DFT results

r2SCAN gives Mn2CrVO6 (space group P21/m) a magnetic moment per atom of 0.70 μ_B/atom. PBE gives CrFe2BAs (space group Cmcm) a magnetic moment per atom of 1.16 μ_B/atom. PBE predicts that LaCr4C4 (space group P42/n) has a magnetic moment per atom of 0.00 μ_B/atom. r2SCAN gives CoTiF6 (space group Fm-3m) (-4.5% biaxial strain in the (001) plane) (remark: not the ground state) a magnetic moment per atom of 0.38 μ_B/atom. LAK predicts that MgNiFe4O8 (space group R3m) (-2.4% equibiaxial strain in (0001), other strain components zero) (remark: not the ground state) has a magnetic moment per atom of 1.57 μ_B/atom. As measured, MgNiFe4O8 (alloy, Fd-3m) has a saturation moment per atom of 0.2132 μB (nanostructure, 5 K, SQUID saturation magnetization). HSE06 gives MgFeTe2 (space group P-4m2) (remark: not the ground state) a magnetic moment per atom of 1.00 μ_B/atom. LDA (VWN) predicts that CoI2 (space group P4/mmm) (remark: not the ground state) has a magnetic moment per atom of 0.75 μ_B/atom. PBE predicts that LaNi4Cu2Al6 (space group Immm) has a magnetic moment per atom of 0.00 μ_B/atom. PBEsol+U gives BaSrNiWO6 (space group F-43m) (-0.8% [001] uniaxial strain) a magnetic moment per atom of 0.20 μ_B/atom. PBE gives Nb5Mn5Si6 (space group P31m) (under 6 GPa pressure) a magnetic moment per atom of 0.51 μ_B/atom. PBE predicts that Mn2FeNi (space group P4/mmm) has a magnetic moment per atom of 1.89 μ_B/atom. vdW-DF-C09 gives NiBrI (space group R3m) ((0001) plane strained biaxially by +4.5%) a magnetic moment per atom of 0.00 μ_B/atom. PBEsol gives VTa2NbS8 (space group Pmmm) ((001) plane strained biaxially by -1%) a magnetic moment per atom of 0.06 μ_B/atom. vdW-DF-C09 predicts that FeTiO3 (space group R3c) (on the lattice of MnTiO3) has a magnetic moment per atom of 0.00 μ_B/atom. r2SCAN gives CoHg3O4 (space group Cm) a magnetic moment per atom of 0.00 μ_B/atom. PBE predicts that Mn2TiSnO6 (space group R3) has a magnetic moment per atom of 0.00 μ_B/atom.